First-principles data

| Compound | Space group | System | experimental value | Functional | Remark | Result |
|---|---|---|---|---|---|---|
| vanadium disulfide | - | two-dimensional structure | - | PET-OMat-S (machine-learned potential) | without LO-TO splitting | top zone-centre optical mode 419 cm-1 |
| TaGeSi | No. 107 | - | - | PBE | - | V/N 16 Å³ per atom |
| LaAgTi2O6 | P4/mmm | +1.2% biaxial strain in the (001) plane | - | PBEsol+U | doubtful | hole conductivity effective mass (directional harmonic mean) 1.516 m0 |
| WReS2Se2 | No. 187 | (11-20) in-plane biaxial strain of +0.8% | - | rev-vdW-DF2 | - | density of states within about 0.2 eV of the Fermi energy 0.374 states/eV per atom |
| GeBi2Se2Te2 | - | two-dimensional structure | - | HSE06 | - | computed smallest valence-to-conduction band gap at the same k-point 1.068 eV |
| Li8PbO6 | R-3 | +4.5% shear strain between [1-100] and [0001] | - | PBEsol | - | energy difference ΔE with respect to the unstrained lattice 3.470 meV per atom; τ 2.680 GPa |
| 14H-silicon carbide | - | - | a = 3.08, c = 35.277 Å (diffraction); SiC (alpha, P63mc): density = 3.15 g/cm³ (single crystal, whisker, from specific gravity) | PBEsol | - | cell length a 3.081 Å; lattice constant c 35.26 Å; density 3.216 g/cm3; average nearest-neighbour interatomic distance 1.886 Å; shortest Si nearest-neighbor distance 1.885 Å |
| Sn2BiTaO6 | No. 38 | - | - | PBEsol | - | computed energy band gap 2.1 eV |
| antifluorite potassium bromoplatinate | - | - | - | PBE | - | computed energy band gap 1.1 eV |
| BaSrW2O8 | I-4 | +2.25% biaxial strain in the (001) plane | - | PET-OMat-S (machine-learned potential) | - | energy difference ΔE with respect to the unstrained lattice 5.320 meV per atom; average in-plane normal stress (+ tensile, − compressive) 2.180 GPa |
| t-zirconium oxide | - | uniaxially strained by +0.5% along [110] | - | PBE | - | mean lateral strain ε_lat -0.102 % |
| CdZnNI | No. 160 | lattice fixed to that of MgZnNI | - | r²SCAN | - | average nearest-neighbour interatomic distance 2.415 Å; mean distance between the cadmium site and the 3 closest atoms 2.411 Å |
| W3GeO8 | Pmmm | - | - | PET-MAD-S 1.6 (machine-learned potential) | - | frequency of the lowest Γ-point optical mode (negative values denote imaginary frequencies) 60.48 cm-1 |
| β-manganese pyrovanadate | No. 12 | +3% biaxial strain in (100), no Poisson relaxation | - | PET-OMat-S (machine-learned potential) | - | energy difference ΔE with respect to the unstrained lattice 15.59 meV per atom; average in-plane normal stress (+ tensile, − compressive) 5.811 GPa |
| Fe2Co3Ni3 | No. 115 | - | - | PBEsol | - | density of states within about 0.2 eV of the Fermi energy 0.741 states/eV per atom; electron spin polarization in an energy window around EF -58.13 %; maximum local spin moment 2.710 Bohr magnetons |
| CaMnSe3 | No. 87 | (110) in-plane biaxial strain of -0.75% | - | SevenNet-l3i5 (machine-learned potential) | not the ground state; doubtful: it relaxed to a cell whose proportions differ from the given one's by over 8% | V/N 23 Å³ per atom |
| delta′-NbN | P63/mmc | - | NbN (hexagonal epsilon, P63/mmc): shear modulus = 201 GPa (ceramic, 300 K, ultrasonic measurements); NbN (ε, hexagonal, P63/mmc): Young's modulus = 480 GPa | PET-MAD-S 1.6 (machine-learned potential) | - | G_Hill 180.2 GPa; Hill Young's modulus EH 431.9 GPa; elastic stiffness coefficient c11 480.4 GPa; elastic stiffness coefficient c12 168.6 GPa; elastic stiffness coefficient c13 64.69 GPa; elastic stiffness coefficient c33 589.6 GPa |
| Hf2Zr3CN4 | No. 107 | - | - | PET-OMat-S (machine-learned potential) | - | G_Hill 144.3 GPa; Hill Young's modulus EH 359.6 GPa; elastic stiffness coefficient c11 420.4 GPa; elastic stiffness coefficient c12 179.2 GPa; elastic stiffness coefficient c13 108.0 GPa; elastic stiffness coefficient c33 494.8 GPa |
| ordered Cd0.5Hg0.5S | No. 160 | +2.4% biaxial strain in (0001), no Poisson relaxation | - | PET-OMAD-S (machine-learned potential) | - | energy difference ΔE with respect to the unstrained lattice 11.52 meV per atom; average in-plane normal stress (+ tensile, − compressive) 2.926 GPa |
| L21 NiCo2Ge | - | - | - | PBE | - | density of states within about 0.2 eV of the Fermi energy 1.200 states/eV per atom; average Fermi velocity 2.394 10⁵ m/s; electron spin polarization in an energy window around EF -57.32 %; maximum local spin moment 0.998 Bohr magnetons |
| ordered AlP0.5As0.5 | No. 115 | +3% [001]/[110] shear strain | - | PBE | - | energy difference ΔE with respect to the unstrained lattice 3.460 meV per atom; τ 1.668 GPa |
| Pd2GeAl | No. 21 | - | - | PBEsol | - | density 8.585 g/cm3; average nearest-neighbour interatomic distance 2.538 Å; cell length a 2.922 Å; b 8.380 Å; lattice constant c 4.936 Å; mean distance between the aluminum site and the 4 closest atoms 2.536 Å |
| hexagonal Ti3Sn | - | - | - | LAK | doubtful: it includes the strain energy of another functional's geometry | formation energy -0.2 eV per atom |
| NaBiTe2 | No. 156 | - | - | LDA | - | V/N 38 Å³ per atom |
| InSc2N3 | P-3m1 | +0.8% biaxial strain in the (0001) plane | - | PBE | - | energy difference ΔE with respect to the unstrained lattice 1.811 meV per atom; average in-plane normal stress (+ tensile, − compressive) 3.405 GPa |
| yttrium niobate | No. 125 | - | - | MACE-MPA-0 (machine-learned potential) | - | highest zone-center phonon frequency of the computed cell 861.3 cm-1 |
| KAlSTe | No. 25 | - | - | PBE+D4 | - | density of states within about 0.2 eV of the Fermi energy 0.061 states/eV per atom |
| MgZn3O4 | P3m1 | -2.4% biaxial strain in the (0001) plane | - | PBEsol | - | cell length a 3.173 Å; lattice constant c 21.23 Å; density 5.102 g/cm3; average nearest-neighbour interatomic distance 1.957 Å; smallest first-neighbour distance of oxygen 1.941 Å; first-shell O bond distance (max.) 1.970 Å |
| gallium(III) phosphide | - | - | Poisson's ratio = 0.31 (single crystal), Knoop hardness = 950 kgf/mm² (25 g load, orientation-dependent), longitudinal speed of sound = 6.32 km/s (298 K), transverse speed of sound = 3.75 km/s, Debye temperature = 445 K (zincblende) | PBE+D3 | - | ν_VRH 0.250; Vickers hardness (empirical model) 7.455 GPa; longitudinal sound velocity vl (polycrystalline) 6.093 km s⁻¹; transverse wave speed cT in a polycrystalline solid 3.516 km s⁻¹; θD from elastic constants 421.7 K |
| SnPtS4 | No. 74 | +3% [100]/[010] shear strain | - | PBEsol | - | average nearest-neighbour interatomic distance 2.409 Å; smallest first-neighbour distance of tin 2.552 Å; first-shell Sn bond distance (max.) 2.586 Å |
| RuRh | No. 12 | (100) in-plane biaxial strain of +1.6% | - | PET-MAD-S 1.6 (machine-learned potential) | - | energy difference ΔE with respect to the unstrained lattice 12.10 meV per atom; average in-plane normal stress (+ tensile, − compressive) 8.634 GPa |
| ordered Mg0.75Zn0.25O | No. 123 | pressure: 10 GPa | - | PBEsol | - | cell length a 2.938 Å; lattice constant c 8.299 Å; density 4.688 g/cm3; average nearest-neighbour interatomic distance 2.065 Å; smallest first-neighbour distance of oxygen 2.051 Å; first-shell O bond distance (max.) 2.099 Å |